Calculated properties

At the r²SCAN level, a (11-20) film of InBP2 (about 7 Å thick (on the ordered crystal's own axes), with Sb for the outermost P) shows a computed electronic band gap of 0.56 eV.
According to HSE06@PBE, SnGeS4 [I41/a] has a computed electronic band gap of 1.98 eV.
At the WC level, the (001) surface of moganite (SiO2) [C2/c] (10.3 Å film) shows a computed electronic band gap of 1.91 eV. Experimentally, bulk SiO2 (quartz, P3121) has a band gap of 9.0 eV (approximate).
At the LDA (VWN) level, a 2D sheet of BiSbSe<sub>3</sub> [No. 160] (thickness of 2 layers) shows a computed electronic band gap of 0.30 eV.
At the WC level, a thin (0001)-oriented layer of elemental silver (about 14 Å thick, with copper in place of the outermost silver) shows a computed electronic band gap of 0.00 eV.
According to HSE06@PBE, a (0 0 1)-oriented B-tantalum(V) oxide surface [No. 15] (5.4 Å thick layer) has a computed electronic band gap of 4.48 eV. Measurements on bulk Ta2O5 (phase not stated) find a band gap of 4.2 eV (300 K).
According to GGA-PBEsol, a (1 0 0)-oriented BiLiSeTe surface [No. 31] (4.4 Å thick layer) has a computed electronic band gap of 1.22 eV.
At the GGA-PBE level, ScGa2PO7 [Cm] shows a computed electronic band gap of 4.23 eV.
At the GGA-PBEsol level, half-Heusler zirconium nickel stannide shows a computed electronic band gap of 0.50 eV. Experiment gives ZrNiSn (F-43m) a band gap of 0.66 eV (half-Heusler, single crystal, ARPES).
At the LDA level, a 2D sheet of orthorhombic germanium monoselenide (thickness of 2 layers) shows a computed electronic band gap of 0.92 eV. When GeSe (Pnma) is measured, the band gap is 1.26 eV (nanostructure, 4 layers, diffuse reflectance).
At the PBE+D3 level, a 2D sheet of SnMgBr<sub>6</sub> shows a computed electronic band gap of 2.04 eV.
At the HSE06@PBE level, a (0 1 0)-oriented GeSi<sub>2</sub>N<sub>4</sub> surface [No. 11] (5.9 Å thick layer) shows a computed electronic band gap of 2.98 eV.
At the GGA-PBE level, a (11-20)-oriented Zn<sub>5</sub>S<sub>2</sub>Se<sub>2</sub>Te surface [No. 160] (6.1 Å thick layer) shows a computed electronic band gap of 2.06 eV.
At the GGA-PBE level, a (10-10)-oriented ZnPd<sub>2</sub>La surface [No. 194] (3.8 Å thick layer) shows a computed electronic band gap of 0.00 eV.
According to GGA-PBE, a (1 0 0)-oriented NbTaTe<sub>8</sub> surface [No. 89] (6.6 Å thick layer) has a computed electronic band gap of 0.00 eV.
At the GGA-PBEsol level, a (1 0 0)-oriented RuMg<sub>3</sub>C<sub>4</sub> surface [No. 71] (3.4 Å thick layer) shows a computed electronic band gap of 0.00 eV.
At the GGA-PBE level, a (10-10) film of AlN (about 14 Å thick, with In for the outermost Al) shows a computed electronic band gap of 0.71 eV.
According to HSE06@PBE, gallium(III) phosphide has a computed electronic band gap of 2.30 eV. Measurements on it find a band gap of 2.26 eV (cubic, 300 K).
According to RPBE, GeSi<sub>3</sub> [No. 11] has a computed electronic band gap of 0.37 eV.
According to HSE06@PBE, magnesium metasilicate [No. 12] has a computed electronic band gap of 6.56 eV. When MgSiO3 (enstatite, Pbca) is measured, the band gap is 8.8 eV (300 K, normal-incidence specular reflectance).
According to LDA, a (0 1 0)-oriented CuSrBaO<sub>3</sub> surface [No. 44] (6.0 Å thick layer) has a computed electronic band gap of 0.00 eV.
According to TPSS, MgTe [Fm-3m] has a computed electronic band gap of 0.68 eV. Experimentally, MgTe (phase not stated) has a band gap of 3.6 eV.
According to GGA-PBEsol, Al<sub>2</sub>Mg<sub>3</sub>N<sub>4</sub> [No. 15] has a computed electronic band gap of 2.78 eV.
At the HSE06@PBE level, α-germanium monotelluride shows a computed electronic band gap of 0.62 eV. In the lab, GeTe (R3m) shows an optical gap of 0.8 eV (crystalline, approximate absorption edge, probably Burstein-shifted above the true gap).